Computed values

With PBE+D3(BJ), we obtain for ZrSeTe (space group P-6m2) (ε_[11-20] = -1%, uniaxial) an average volume per atom of 26.6 Å^3/atom.

With r2SCAN, we obtain for ordered Hf<sub>0.25</sub>Zr<sub>0.75</sub>N (space group Pm-3m) an average volume per atom of 11.9 Å^3/atom.

With rigid-ion Morse (force field), we obtain for ordered MnZr<sub>0.5</sub>Ti<sub>0.5</sub>O<sub>3</sub> (space group R3) (remark: not the ground state) an average volume per atom of 11.7 Å^3/atom.

With MACE-MPA-0 (machine-learned potential), we obtain for AsTaSe<sub>4</sub> (space group Cmmm) an average volume per atom of 25.1 Å^3/atom.

Calculations on hafnium zirconium tin selenide (HfZrSnSe<sub>6</sub>) (space group P3m1) with PET-OMat-S+D3(BJ) (machine-learned potential) yield an average volume per atom of 24.9 Å^3/atom.

Experimentally, MoP (P-6m2) has a volume of 14.35 Å³/atom (diffraction). With PET-OMat-S (machine-learned potential), we obtain for MoP (space group P63/mmc) (started as wurtzite) an average volume per atom of 17.7 Å^3/atom.

Calculations on Hf1 O6 Ru1 Sr2 (space group P4/mmm, tetragonal) (-2.4% biaxial strain in the (100) plane) with SevenNet-0 (machine-learned potential) yield an average volume per atom of 13.1 Å^3/atom.

With PBE+D2, we obtain for Ga4As3P (space group P-43m) an average volume per atom of 21.7 Å^3/atom.

Experimentally, Cs2NaFeF6 (Fm-3m) has a volume of 16.68 Å³/atom (diffraction). Calculations on Cs2NaFeF6 (space group Fm-3m) with SevenNet-0 (machine-learned potential) yield an average volume per atom of 17.5 Å^3/atom.

With PBEsol, we obtain for Ga2PSb (space group P3m1) an average volume per atom of 24.1 Å^3/atom.

Experimentally, LiZnPS4 (I-4) at ambient pressure has a volume of 20.96 Å³/atom (diffraction). Calculations on LiZnPS<sub>4</sub> (space group I-4) (pressurized to 0.5 GPa) with PBEsol yield an average volume per atom of 20.5 Å^3/atom.

Calculations on Cu<sub>4</sub>SiCO<sub>6</sub> (space group C2) (pressurized to 4 GPa) with RPBE yield an average volume per atom of 14.0 Å^3/atom.